Formula  Symmetry  Case  Functional  Remark  Result  measured
hexagonal gadolinium indate  -  -  r2SCAN  the magnetic order is undecided  maximum local magnetic moment 6.87 μ_B; saturation magnetisation μ_0M_s 0.38 T; lowest energy among non-FM spin configurations, referenced to FM -3 meV per magnetic atom  -
copper titanium sulfide Cu₄TiS₄  I-42m  (0 0 1) surface plane  r2SCAN  -  E_surf 0.35 J/m2  -
layered LiRhO₂  R-3m  -  r2SCAN  -  average volume per atom 9.4 A^3/atom  -
Sc3PtAl3Si2  P-62m  -  r2SCAN+DMFT at 600 K with a fixed double counting, paramagnetic  -  charge gap of the paramagnetic DMFT solution 0.0 eV; DFT+DMFT mass enhancement factor 1.00; max. local √⟨m_z²⟩ (DMFT) 0.88 μ_B; largest long-lived local moment along one axis in paramagnetic DMFT 0.00 μ_B  -
Rb₂GeBr₆  Fm-3m  -  r2SCAN+rVV10  -  enthalpy of formation -1.26 eV per atom  -
α-manganese dioxide  -  -  HSE06  -  average volume per atom 11.1 A^3/atom  volume 11.43 Å³/atom (diffraction)
Fe₃CoGa intermetallic  Cm  -  r2SCAN+rVV10  -  enthalpy of formation -0.12 eV per atom  -
zinc aluminum sulfide Zn₃Al₂S₆  R3  -  HSE06  -  theoretical direct band gap 3.77 eV  -